First-principles data

| crystal | symmetry | case | method | remark | V/N [Å³ per atom] | experiment |
|---|---|---|---|---|---|---|
| PbHfSr₂O₆ | C2/m | - | GGA-PBEsol | - | 14.0 | - |
| indium monotelluride (InTe) | C2/m | - | PBE+D3 | doubtful: it relaxed to a cell whose proportions differ from the given one's by over 8% | 33.2 | InTe (Fm-3m): volume = 29.22 Å³/atom (diffraction) |
| Ti₂HfBaO₇ | Imma | under 12 GPa pressure | GGA-PBEsol | - | 11.4 | - |
| Zr6CN3 | R3 | - | PET-OMAD-S (machine-learned potential) | - | 14.3 | - |
| AlInPSb | Pmm2 | -1% biaxial strain parallel to (001) | revPBE+D3(BJ) | - | 26.3 | - |
| Fe2CoNi | Fm-3m | at 6 GPa | EAM (force field) | - | 11.1 | - |
| Zr₂PbSrO₆ | P4/mmm | - | SCAN | - | 14.3 | - |
| CdZnSi | P-6m2 | at 8 GPa | GGA-PBE | - | 17.3 | - |
| ordered Cd₀.₅Zn₀.₅Te | P3m1 | - | r²SCAN | - | 31.8 | - |
| ordered AlSe₀.₇₅S₀.₂₅ | P3m1 | - | PET-OMAD-S+D3(BJ) (machine-learned potential) | - | 22.6 | - |
| rutile-type silica | - | - | PET-MAD-S 1.6 (machine-learned potential) | - | 7.8 | volume = 7.75 Å³/atom (diffraction) |
| HgAg₂Sr | Cmcm | under uniaxial strain of +1.2% in the [001] direction | CHGNet 0.3.0 (machine-learned potential) | - | 25.2 | - |